r2SCAN+rVV10 run on MnRh2Al4 (P4/mmm) finished: mean atomic volume = 14.7 Å³ per atom
HSE12s run on CoAl3 (P6_3/mmc, #194), uniaxial strain ε = +2.25% along [0001] finished: mean atomic volume = 13.7 Å³ per atom
HSE06+D3(BJ) run on Ga3Se2S (P3m1, #156) finished: mean atomic volume = 22.5 Å³ per atom
GGA-PBEsol run on Pd2CuGa (P4/mmm, #123), ε_biax = -1.6% in the (001) plane finished: mean atomic volume = 13.4 Å³ per atom
HSE run on ScHfNO2 (I2_12_12_1, #24) finished: mean atomic volume = 12.1 Å³ per atom
MACE-MPA-0 (machine-learned potential) run on CoNi3SiGe (P3m1, #156), P = 3 GPa finished: mean atomic volume = 11.1 Å³ per atom
HSE run on LaC2 (Fm-3m) finished: mean atomic volume = 17.6 Å³ per atom [lab value: LaC2 (I4/mmm): volume = 16.95 Å³/atom (diffraction)]
SOGGA run on MgCdTe2 (Amm2) finished: mean atomic volume = 33.2 Å³ per atom